Ta8Te3 [R-3m]
functional: r2SCAN+rVV10
atomic volume: 19.7 Å³/atom

Cs₂SnCl₃Br [I4mm, no. 107]
functional: r2SCAN
atomic volume: 39.1 Å³/atom

In₂Ga₃As₅ [Imm2, no. 44], +1% biaxial strain parallel to (001)
functional: PBEsol
atomic volume: 25.0 Å³/atom

Ti₂W₇ [P-3m1, no. 164], uniaxial strain ε = +3.6% along [1-100]
functional: r2SCAN
atomic volume: 16.0 Å³/atom

Cs₂WI₆ [Fm-3m, no. 225]
functional: PET-OMat-S (machine-learned potential)
atomic volume: 46.2 Å³/atom

NaCN [R3m, no. 160]
functional: BEEF-vdW
atomic volume: 17.0 Å³/atom

CdMnSn [P4/nmm, no. 129]
functional: MACE-MPA-0 (machine-learned potential)
remark: not the ground state
atomic volume: 21.2 Å³/atom

NiCo₆Ag [P4/mmm, no. 123], at 6 GPa
functional: EAM (force field)
atomic volume: 11.6 Å³/atom

Ga₂AlB₂As₅ [Cm, no. 8], -1% biaxial strain parallel to (010)
functional: PBEsol
atomic volume: 18.6 Å³/atom

In₄NSb₃ [P3m1, no. 156]
functional: PBEsol
atomic volume: 29.4 Å³/atom

Be₂SeS [P-4m2, no. 115]
functional: LDA
atomic volume: 15.1 Å³/atom

Ag [Fm-3m]
functional: r2SCAN
atomic volume: 17.3 Å³/atom
lab value: volume = 16.87 Å³/atom (diffraction)